ordered MgS0.5Te0.5 in P3m1, +2% isotropic strain within the (11-20) plane; MACE-MPA-0+D3(BJ) (machine-learned potential); mean atomic volume: 28.0 Å^3/atom
Ba2Cu3LuO6 in P4/mmm, -2% isotropic strain within the (110) plane; PET-OMat-S (machine-learned potential); mean atomic volume: 14.6 Å^3/atom [observed: unstrained Ba2Cu3LuO6 (P4/mmm): volume 14.55 Å³/atom (diffraction)]